Computed values

| Formula | Space group | Case | experimental value | Functional | Remark | Result |
|---|---|---|---|---|---|---|
| orthorhombic Cu$_{2}$Ge$_{3}$Sr$_{3}$ | Cmcm, no. 63 | - | - | r2SCAN meta-GGA | - | density 5.13 g/cm³; energy above competing phases 38 meV/atom; cohesive energy 3.60 eV/atom; states at Fermi level 0.55 per eV per atom |
| trigonal HgPt$_{2}$S$_{3}$ | P$\bar{3}$m1, no. 164 | - | - | r2SCAN+rVV10 | - | net moment 0.00 μB/atom |
| monoclinic B$_{3}$Ir$_{2}$Mg$_{4}$ | C2/m, no. 12 | - | - | r2SCAN meta-GGA | - | density 6.68 g/cm³; energy above competing phases -19 meV/atom; cohesive energy 4.80 eV/atom; states at Fermi level 0.27 per eV per atom |
| monoclinic CrS$_{8}$Ti$_{4}$ | C2/m, no. 12 | - | - | r2SCAN meta-GGA | - | density 3.54 g/cm³; energy above competing phases -5 meV/atom; cohesive energy 5.03 eV/atom; states at Fermi level 0.39 per eV per atom |
| rhombohedral Al$_{4}$C$_{5}$Ta$_{2}$ | R$\bar{3}$m, no. 166 | - | - | r2SCAN meta-GGA | - | volume 11.2 Å³/atom |
| tetragonal Ga$_{5}$NiU | P4/mmm, no. 123 | - | - | r2SCAN meta-GGA | - | energy of formation -0.41 eV/atom |
| cubic CuSn$_{2}$ | Fm$\bar{3}$m, no. 225 | - | - | r2SCAN meta-GGA | - | calculated band gap 0.00 eV |
| tetragonal Cd$_{8}$Cu$_{16}$HfSn$_{7}$Te$_{32}$ | I$\bar{4}$2m, no. 121 | - | - | r2SCAN+rVV10 | - | energy of formation -0.26 eV/atom |
| ScAsTe3 | P21/m | - | - | r2SCAN+rVV10 | - | exfoliation energy 18.7 meV/Å²; exfoliation energy without the dispersion term 4.19 meV/Å² |
| triclinic Mg$_{7}$O$_{16}$Re | P1, no. 1 | - | - | PBE0 | the magnetic order is undecided | largest atomic moment 0.58 μB; magnetisation 0.05 T; lead of parallel spins over the best other order 1 meV per magnetic atom |
| CuNiSe2 | P3m1 | (0001) surface, slab: large | - | RPBE | - | adsorption energy of OOH by RPBE 3.78 eV |
| NH4BAsO4F | Cc | - | - | G0W0 from r2SCAN | - | calculated band gap by G0W0 8.51 eV |
| tetragonal Hg$_{2}$InZr$_{5}$ | I4/mmm, no. 139 | - | - | r2SCAN meta-GGA | - | energy of formation -0.27 eV/atom |
| orthorhombic OSc$_{2}$Sn | Pnma, no. 62 | - | - | r2SCAN meta-GGA | - | density 4.79 g/cm³; energy above competing phases 94 meV/atom; cohesive energy 5.48 eV/atom; states at Fermi level 0.30 per eV per atom |
| rhombohedral BCa$_{2}$Ir | R3m, no. 160 | - | - | HSE06 hybrid DFT | - | calculated band gap 0.00 eV |
| MgIrIn | Pmmm | - | - | r2SCAN meta-GGA | - | shear modulus 56 GPa; Young's modulus 143 GPa |
| monoclinic In$_{8}$S$_{3}$Se$_{12}$ | C2/c, no. 15 | - | - | r2SCAN+rVV10 | - | density 5.20 g/cm³; energy above competing phases 31 meV/atom; cohesive energy 3.31 eV/atom |
| tetragonal bismuth oxychloride | P4/nmm, no. 129 | - | BiOCl (P4/nmm): bulk modulus 54 GPa (nanostructure, high-pressure X-ray diffraction) | r2SCAN+rVV10 | - | bulk modulus 61 GPa |
| YMn2B6 | Immm | - | - | r2SCAN meta-GGA | - | volume 9.1 Å³/atom |
| rhombohedral Ga$_{4}$HgSb$_{4}$Te | R3m, no. 160 | nickel interstitial defect | - | r2SCAN, against HSE06's band edges | - | defect's donor level, below the conduction-band bottom 0.22 eV; defect's deepest level, from the nearer band edge 0.22 eV |
| monoclinic Ag$_{3}$Mg$_{9}$Sr | C2/m, no. 12 | - | - | RPBE | −0.15 eV and −0.36 eV on other faces | adsorption energy of H by RPBE -0.37 eV |
| rhombohedral CsNdS$_{2}$ | R$\bar{3}$m, no. 166 | - | - | r2SCAN+rVV10 | - | energy of formation -2.13 eV/atom |
| orthorhombic molybdenum nickel boride | Immm, no. 71 | - | - | r2SCAN meta-GGA | - | mean linear thermal expansion at 300 K in the full quasi-harmonic approximation by r2SCAN 6.1 10⁻⁶/K; share of the positive part of the expansion at 300 K that modes with a negative Grüneisen parameter cancel, by r2SCAN 0.00 % |
| tetragonal Mg$_{2}$P$_{4}$SiSn | I$\bar{4}$, no. 82 | start: r²SCAN | - | G0W0 from r2SCAN | - | least direct gap by G0W0 from r2SCAN 2.55 eV; excess of the least direct gap over the band gap by G0W0 from r2SCAN 0.00 eV |